CrSiTe$_{3}$ (R$\bar{3}$), transition: Curie
functional: PBE linear response
Weiss temperature from linear-response exchange parameters: 130 K
spin-wave bandwidth (linear response): 45 meV
magnon stiffness (linear response): 78 meV Å²
expt.: spin stiffness = 20 meV Å² (give or take 3, a mean over directions, at low temperatures, from magnetisation by Bloch's law, on single crystals)

Rh2FeAl (Fm-3m), transition: Curie
functional: PBE linear response
Weiss temperature from linear-response exchange parameters: 685 K
spin-wave bandwidth (linear response): 103 meV

Mg$_{2}$MnSbN (P4/mmm), transition: Néel
functional: r2SCAN linear response
Weiss temperature from linear-response exchange parameters: -810 K
spin-wave bandwidth (linear response): 64 meV
spin-wave velocity v$_{sw}$ from linear-response theory: 36.9 km s⁻¹

intermetallic Rh$_{2}$CoGa (Fm$\bar{3}$m), transition: Curie
functional: PBE linear response
Weiss temperature from linear-response exchange parameters: 780 K
spin-wave bandwidth (linear response): 168 meV